DFT results

With evGW0, we obtain for cubic ordered GaAs0.875P0.125 (space group F-43m, #216) a calculated band gap Eg of 1.70 eV.

With HSEsol, we obtain for orthorhombic ZnAs a calculated band gap Eg of 0.87 eV. As measured, it has a band gap of 0.9 eV (diffuse reflectance).

Calculations on Rb2Sc4O7 (space group P-31m) with DD-r2SCANH with spin-orbit coupling yield a calculated band gap Eg of 7.29 eV.

With HSE06, we obtain for cubic TiOS (space group P2_13, #198) a calculated band gap Eg of 2.41 eV.

Calculations on monoclinic Nb2Ti3Co3Li4O16 (space group Cm, #8) with r2SCAN+U yield a calculated band gap Eg of 1.98 eV.

Calculations on trigonal LiSb4Te7 (space group P-3m1, #164) with optB86b-vdW yield a calculated band gap Eg of 0.00 eV.

With HSE06, we obtain for monoclinic V2In2O7 (space group C2/m, #12) a calculated band gap Eg of 2.08 eV.

Calculations on MgZnO2 (space group P3m1) with DD-RSH-CAM with spin-orbit coupling yield a calculated band gap Eg of 5.42 eV. When MgZnO2 (alloy, P63mc) is measured, the band gap is 4.5 eV (film).

Calculations on monoclinic AgAsO2 (space group C2, #5) with HSE06 yield a calculated band gap Eg of 3.64 eV.

With r2SCAN+rVV10, we obtain for trigonal MnZn3S4 (space group P3m1, #156) a calculated band gap Eg of 2.47 eV.

Calculations on Li2Fe3WO8 (space group C2) with r2SCAN+U yield a calculated band gap Eg of 0.96 eV.

With DD-RSH-CAM with spin-orbit coupling, we obtain for cubic spinel Ga2ZnO4 a calculated band gap Eg of 5.84 eV.

With r2SCAN, we obtain for orthorhombic Sc2YS4 (space group Cmcm, #63) a calculated band gap Eg of 0.00 eV.

With HSE06, we obtain for Ca3WO6 (space group R-3) a calculated band gap Eg of 4.96 eV. When Ca3WO6 (P21/c) is measured, the band gap is 3.6 eV (powder, diffuse reflectance).

Calculations on tetragonal SnBeK2Te4 (space group I-42m, #121) with PBE0 yield a calculated band gap Eg of 2.16 eV.

With HSE06 with spin-orbit coupling, we obtain for trigonal ordered Ge0.125Si0.875O2 (space group P3_121, #152) a calculated band gap Eg of 7.30 eV.